Calculated properties

(110)-oriented PdTiSi surface [#62], 8.0 Å film / DFT (r2SCAN) / work function φ: 4.06 eV
(11$\bar{2}$0)-oriented MoZnF$_6$ surface [#148], 10.4 Å film / HSE12s / electron affinity χ: 5.90 eV
(110)-oriented ZnBa$_2$ surface [#139], 8.6 Å film / DFT (r2SCAN) / mean nearest-neighbour (NN) spacing: 3.425 Å / z$_{max}$ − z$_{min}$ of the slab's atomic positions: 5.823 Å / smallest interatomic separation: 3.332 Å
(110)-oriented Sn$_2$Ca$_2$AsP surface [#99], 5.9 Å film / BEEF-vdW / work function φ: 4.12 eV
(100)-oriented GeSiC surface [#119], 5.0 Å film / DFT (PBEsol) (remark: doubtful) / electronic density of states near the Fermi level (within about 0.2 eV): 0.426 states/eV per atom
Cu$_2$Te$_2$O$_5$Cl$_2$ [#81], chlorine-site fluorine, 1 in 8 / SevenNet-l3i5 (machine-learned potential) (remark: not the ground state) / ΔE$_{sub}$: -1.44 eV
PtFr$_2$Te$_2$ [#71], neutral platinum vacancy, 35-atom cell / MS-PBEl / net spin magnetic moment per cell: 2 Bohr magnetons / largest atomic spin magnetic moment: 0.219 Bohr magnetons
(0001)-oriented Al$_2$HfSc$_4$ surface [#166], 21.8 Å film / hybrid DFT (HSE06) / calculated energy band gap: 0.00 eV
ZrTiO$_4$ (zirconium titanate) [#31] / DFT (PBEsol) / calculated energy band gap: 2.63 eV; vs experiment: ZrTiO4 (alloy, Pbcn): band gap = 3.65 eV (diffuse reflectance at room temperature)
Ag$_3$CuNi$_6$Ca$_2$ [#44] / DFT (PBEsol) / enthalpy of formation: -0.02 eV per atom
(11$\bar{2}$0)-oriented In$_3$Au$_3$Sb surface [#148], 8.3 Å film / HSEsol (remark: doubtful) / electronic density of states near the Fermi level (within about 0.2 eV): 0.297 states/eV per atom
Cd$_4$Mg$_2$S$_3$Se$_3$ [#10], neutral fluorine interstitial, 24-atom cell, from the pure elements / DFT (r2SCAN) / E$_f$: -1.74 eV
(100)-oriented AlAg$_2$ surface [#12], 9.9 Å film / DFT (PBEsol) / electronic density of states near the Fermi level (within about 0.2 eV): 0.359 states/eV per atom
GaBP$_2$ [#6], neutral lithium interstitial, 24-atom cell / DFT (LDA) / calculated width of the largest electronic gap close to E$_F$: 0.472 eV / calculated gap between the highest occupied and lowest unoccupied levels: 0.000 eV
Mn$_3$ZnO$_7$ [#148], zinc-site lithium, 1 in 4 / hybrid DFT (HSE06) (remark: not the ground state; doubtful: it includes the strain energy of another functional's geometry) / ΔE$_{sub}$: 1.49 eV
Al$_3$CuNiPdY$_3$ [#143], neutral nickel-on-aluminum antisite defect, 27-atom cell / hybrid DFT (HSE06) / electronic density of states near the Fermi level (within about 0.4 eV): 0.545 states/eV per atom
Pd$_6$Pt$_8$CuMn [#65] / PBEsol+DMFT / largest persistent d-electron local moment in the paramagnet: 3.752 Bohr magnetons / maximum equal-time d-shell moment: 3.868 Bohr magnetons
(11$\bar{2}$0)-oriented Ru$_2$CaO$_6$ surface [#162], 10.4 Å film / hybrid DFT (HSE06) / electron affinity χ: 4.97 eV
RhLaMgSi$_2$ [#119], silicon-site zinc, 1 in 10 / hybrid DFT (HSE06) / electronic density of states near the Fermi level (within about 0.4 eV): 0.419 states/eV per atom
BiPtBa [#194] / DFT (r2SCAN) / a-axis length: 4.709 Å / cell parameter along the c axis: 9.865 Å / calculated density: 9.490 g cm⁻³ / mean nearest-neighbour (NN) spacing: 3.036 Å / smallest interatomic separation: 2.719 Å
MnPbTeO6 [P312] / HISS (remark: not the ground state) / calculated width of the largest electronic gap close to E$_F$: 2.738 eV / calculated gap between the highest occupied and lowest unoccupied levels: 2.738 eV / largest atomic spin magnetic moment: 2.791 Bohr magnetons
CuPt$_2$Y [#123] / SG4 / electronic density of states near the Fermi level (within about 0.4 eV): 0.171 states/eV per atom
Rb$_2$Cs$_2$OBr$_2$ [#139], oxygen-site fluorine, 1 in 5 / DFT (r2SCAN) / a-axis length: 5.531 Å / cell parameter along the c axis: 18.07 Å / average distance from the dopant site to its 6 nearest neighbors: 2.889 Å / volume change per atom: 1.109 %
InScSe$_2$ [#166] / hybrid DFT (HSE06) / a-axis length: 3.924 Å / cell parameter along the c axis: 23.07 Å / calculated density: 5.145 g cm⁻³ / mean nearest-neighbour (NN) spacing: 2.856 Å / average bond length from In to its 6 closest atoms: 3.251 Å